Computed values

cubic NiSrO3, Zn dopant on a Ni site, 1 in 8 by r2SCAN => lattice constant a 3.817 Å, mean distance from the doped site to its 6 nearest neighbours 1.989 Å, change in volume per atom 1.232 %
half-Heusler RhZrSb, Nb dopant on a Zr site, 1 in 8 by r2SCAN => lattice constant a 6.284 Å, mean distance from the doped site to its 4 nearest neighbours 2.651 Å, change in volume per atom -0.670 %
Al2HgPo4 (space group I-4) by r2SCAN => lattice constant a 6.402 Å, lattice constant c 12.25 Å
Ni7Rh (space group Fm-3m), Pd dopant on a Ni site (next to 10 Ni and 2 Rh), 1 in 28 by PBEsol => lattice constant a 7.067 Å, mean distance from the doped site to its 12 nearest neighbours 2.542 Å, change in volume per atom 1.341 %
Cu7Si (space group Fm-3m) by r2SCAN => lattice constant a 7.168 Å
Mg2BaTe3 (space group Immm) by HSE06 => lattice constant a 4.506 Å, lattice constant b 5.962 Å, lattice constant c 14.78 Å, density 4.758 g/cm³, mean distance to the nearest neighbour 2.955 Å, mean distance from Te to its 2 nearest neighbours 2.824 Å
Ni4Pd3Pt (space group I4/mmm) by r2SCAN => lattice constant a 3.813 Å, lattice constant c 14.26 Å, density 12.00 g/cm³, mean distance to the nearest neighbour 2.606 Å, mean distance from Pt to its 12 nearest neighbours 2.637 Å
TaCl4 (space group C2/m) by r²SCAN+D3(BJ) => lattice constant a 11.83 Å, lattice constant b 6.760 Å, lattice constant c 8.188 Å [experiment: a = 11.898, b = 6.775, c = 8.145 Å (diffraction cell quoted from ICSD 402406, on the paper's own axes)]
Ti3NbO8 (space group C2/m), Hf dopant on a Ti site (site 1 of 2), 1 in 12 by r2SCAN => lattice constant a 9.354 Å, lattice constant b 5.997 Å, lattice constant c 4.671 Å, mean distance from the doped site to its 6 nearest neighbours 2.069 Å, change in volume per atom 1.207 %
ordered LaP0.2As0.8 (space group Immm) by r2SCAN => lattice constant a 4.367 Å, lattice constant b 6.176 Å, lattice constant c 21.83 Å, density 5.783 g/cm³, mean distance to the nearest neighbour 3.076 Å, shortest distance between two atoms 3.053 Å
Sn3Pd12W (space group P4/mmm) by r2SCAN => lattice constant a 3.966 Å, lattice constant c 16.00 Å
AgPdSrSi2 (space group I-4m2) by r2SCAN => lattice constant a 4.370 Å, lattice constant c 10.06 Å, density 6.189 g/cm³, mean distance to the nearest neighbour 2.638 Å, shortest distance between two atoms 2.384 Å
AgSrGe3 (space group I4mm) by r2SCAN => lattice constant a 4.566 Å, lattice constant c 10.52 Å, density 6.260 g/cm³, mean distance to the nearest neighbour 2.771 Å, shortest distance between two atoms 2.572 Å
Cu2LaMg6 (space group P4/mmm), Ca dopant on a Mg site (site 2 of 3), 1 in 24 by r2SCAN => lattice constant a 4.352 Å, lattice constant c 10.54 Å, mean distance from the doped site to its 12 nearest neighbours 3.266 Å, change in volume per atom 1.960 %
Al3Ga2InP6 (space group P1), Ge dopant on a Ga site, 1 in 6 by r2SCAN => lattice constant a 5.547 Å, lattice constant b 6.774 Å, lattice constant c 7.855 Å, mean distance from the doped site to its 4 nearest neighbours 2.409 Å, change in volume per atom 0.456 %
TiSiO4 (space group F-43m), Al dopant on a Si site, 1 in 4 by r2SCAN => lattice constant a 7.971 Å, mean distance from the doped site to its 4 nearest neighbours 1.740 Å, change in volume per atom 2.845 %
chalcopyrite CdSiAs2 by PBEsol => lattice constant a 5.890 Å, lattice constant c 10.96 Å [experiment: a = 5.884, c = 10.882 Å (chalcopyrite, 298 K)]
Zn2CdPbSe4 (space group I-4), In dopant on a Pb site, 1 in 4 by r2SCAN => lattice constant a 6.138 Å, lattice constant c 11.69 Å, mean distance from the doped site to its 4 nearest neighbours 2.786 Å, change in volume per atom -0.849 %
CrIr2Pd (space group R-3m) by r2SCAN => lattice constant a 2.687 Å, lattice constant c 26.35 Å, density 16.41 g/cm³, mean distance to the nearest neighbour 2.584 Å, shortest distance between two atoms 2.549 Å
SnCdCu2SSe3 (space group Cm), Cl dopant on a Se site (site 2 of 2), 1 in 12 by r2SCAN => lattice constant a 8.132 Å, lattice constant b 8.166 Å, lattice constant c 7.016 Å, mean distance from the doped site to its 4 nearest neighbours 2.659 Å, change in volume per atom 0.448 %
Sc4BBi2 (space group I4/mmm) by r2SCAN => lattice constant a 4.606 Å, lattice constant c 15.10 Å, density 6.308 g/cm³, mean distance to the nearest neighbour 2.519 Å, shortest distance between two atoms 2.303 Å
foordite Nb2SnO6, Zr dopant on a Nb site, 25% Zr by r2SCAN => lattice constant a 17.10 Å, lattice constant b 4.957 Å, lattice constant c 5.634 Å, mean distance from the doped site to its 6 nearest neighbours 2.111 Å, change in volume per atom 1.728 %
Mn4NbTi3 (space group Pmmm), Ta dopant on a Ti site (14-fold site), 1 in 12 by r2SCAN => lattice constant a 2.995 Å, lattice constant b 4.232 Å, lattice constant c 8.436 Å, mean distance from the doped site to its 14 nearest neighbours 2.772 Å, change in volume per atom 0.552 %
stannite SnZnCu2S4, As dopant on a Sn site, 1 in 4 by r2SCAN => lattice constant a 5.397 Å, lattice constant c 10.81 Å, mean distance from the doped site to its 4 nearest neighbours 2.404 Å, change in volume per atom -0.633 %